DFT results

Sc2MnTeO8 (Cmmm), moments aligned ferromagnetically; PBEsol+SOC; maximum local spin moment: 2.740 μB; largest absolute orbital contribution to an atom's magnetic moment: 0.027 μB
Bi2Se3 (bismuth triselenide) (C2/m), pressure: 2 GPa; rev-vdW-DF2; average volume per atom: 26.7 Å^3/atom [measured: Bi2Se3 (R-3m) at ambient pressure: volume = 28.38 Å³/atom (diffraction)]
zinc-blende CdS (F-43m); DFT (LDA); directionally averaged hole effective mass (harmonic mean): 0.246 m₀ [measured: CdS (wurtzite, zincblende): hole mass = 0.8 m_e (300 K)]
MnFe3Ni8 (Fmmm), applied [001]–[010] shear of +1.5%; DFT-PBEsol; electronic density of states near the Fermi level (within about 0.4 eV): 1.035 states/eV per atom; spin polarization near EF: -27.02 %; maximum local spin moment: 2.861 μB; E(ε) − E(0): 1.088 meV/atom; tangential stress: 2.171 GPa
CsPtF6 (R-3m), uniaxial [1-100] strain of -3%; DFT-PBEsol (remark: doubtful: this method may have relaxed the cell to another structure than the given one); electronic density of states near the Fermi level (within about 0.2 eV): 1.621 states/eV per atom; E(ε) − E(0): 1.875 meV/atom; uniaxial stress (tension positive): -0.915 GPa
monoclinic Ba2BiTaO6, uniaxial [100] strain of -1%; DFT-HSE06; theoretical band gap: 3.40 eV [measured: Ba2BiTaO6 (R-3): band gap = 3.2 eV (film, 40 nm, optical absorption)]
Cs3TeO4F (I4/mcm); DFT-PBEsol; theoretical lowest direct bandgap: 2.956 eV
Ti3Mo (I4/mmm); DFT (LDA); average vF: 2.181 10⁵ m/s
MgLa2FeO6 (C2/m); MS-B86bl; net spin moment: 0.20 μ_B/atom
CaInCl3 (R3m); DFT-r2SCAN; average volume per atom: 31.6 Å^3/atom
Co3Pt2Al3 (R-3m); r²SCAN+rVV10 (remark: doubtful: it includes the strain energy of another functional's geometry); formation enthalpy: -0.36 eV per atom
GeSb6S10 (R-3m), (0001) in-plane biaxial strain of -1.5%; r²SCAN+rVV10; theoretical lowest direct bandgap: 0.583 eV
BaSeP2O8 (C2/m), -1.5% biaxial strain in the (001) plane; DFT-HSE06; theoretical band gap: 4.30 eV
Mg2OS (I-42d); DFT-HSE06; theoretical band gap: 3.74 eV
Zr6NiBi2 (P-62m); PET-OMat-S (machine-learned potential); average volume per atom: 22.3 Å^3/atom
CaMgSc8Cd2Zn4 (P2/m); DFT-r2SCAN; electronic density of states near the Fermi level (within about 0.4 eV): 0.849 states/eV per atom
BeAg2GeSe4 (Ama2); MACE-MPA-0 (machine-learned potential); formation enthalpy: -0.26 eV per atom
MgMn3SSe3 (P3m1); DFT-PBEsol; average volume per atom: 24.2 Å^3/atom
RaTiF6 (R-3m); DFT-PBEsol; formation enthalpy: -3.67 eV per atom
KCu4S3 (P4/mmm); WC; electronic density of states near the Fermi level (within about 0.2 eV): 0.490 states/eV per atom
LiMgFeO3 (Imm2); DFT-HSE06 (remark: doubtful: it includes the strain energy of another functional's geometry); formation enthalpy: -2.24 eV per atom
Ni3C (nickel carbide) (P6_322), (10-10) in-plane biaxial strain of +0.75%; PET-MAD-S 1.6 (machine-learned potential); E(ε) − E(0): 0.914 meV/atom; average in-plane normal stress (+ tensile, − compressive): 2.058 GPa
elpasolite Cs2NaTbCl6; PET-OMat-S (machine-learned potential); average volume per atom: 32.6 Å^3/atom
Ca4Bi2O (I4/mmm), uniaxial [100] strain of +0.5%; HSE12; theoretical lowest direct bandgap: 2.025 eV